DFT results

compound; space group; system; experiment; functional; remark; result
NbWS₄; P6̄m2; neutral S vacancy defect (v_S) (next to 3 W), relative to the pure elements, supercell of 24 atoms; -; PET-MAD-S 1.6 (machine-learned potential); doubtful: it includes the strain energy of another functional's geometry; ΔE_f 3.8 eV
Nb₂AsP; Cm; -; -; RPBE; -; DOS within ~0.4 eV of E_F 0.281 states/eV per atom
WSSe; P3̄m1; nanosheet, layer number N = 1; -; LDA; -; cleavage energy 0.2 J/m²
lanthanum yttriate; P3m1; (112̄0) surface, thickness t = 5.7 Å; -; PBE; -; surface energy σ 1.1 J/m²
TaWS₂Se₂; P3m1; -; -; optB86b-vdW; -; DOS within ~0.4 eV of E_F 0.351 states/eV per atom
fcc platinum; -; -; a = 3.92 Å (cubic), density 21.5 g/cm³ (cubic, 298 K); PBEsol; -; "unit cell dimension a 3.919 Å; density ρ 21.53 g/cc; ⟨d_NN⟩ 2.771 Å; average distance from Pt to its 12 nearest neighbors 2.771 Å"
L12 FeNi₃; -; -; volume 11.14 Å³/atom (diffraction); PBE; -; atomic volume 11 A^3/atom
Hf₂TiS₆; C2/m; nanosheet, layer number N = 1; -; PBE+D3(BJ); -; cleavage energy 0.4 J/m²
Hf2Ti2C3N; R-3m; -; -; PET-OMat-S (machine-learned potential); -; bulk elastic modulus 244 GPa
Zr8S12TeSe3; -; sheet; -; PBEsol; -; ionisation energy 5.7 eV
GaBP2; P3m1; (11-20) surface, 7.0 Å film; -; HSE06@PBE; -; ionisation energy 5.6 eV
NbSnS₂Se₂; P2/m; nanosheet, layer number N = 1; -; PBE+D3(BJ); doubtful: the cell's symmetry or starting geometry may have kept it from a lower structure; ⟨d_NN⟩ 2.538 Å
Ta2VC3; P-3m1; neutral V-on-Ta antisite, 24-atom cell; -; PBEsol; -; DOS within ~0.4 eV of E_F 0.403 states/eV per atom
KAgTe; P4/nmm; (100) surface, thickness t = 11.8 Å; -; PBEsol; -; "⟨d_NN⟩ 2.964 Å; height difference between the highest and lowest nuclei in the film 9.765 Å; minimum nearest-neighbour distance 2.741 Å"
Y2Sc3AlN6; Cm; neutral N vacancy (next to 1 Sc and 4 Y), 36-atom cell, from the pure elements; -; PBEsol; -; ΔE_f 3.1 eV
SbNbS4; P3m1; Zr substituting for Nb, 1 in 4; -; SevenNet-l3i5 (machine-learned potential); doubtful: it includes the strain energy of another functional's geometry; substitutional energy -1.8 eV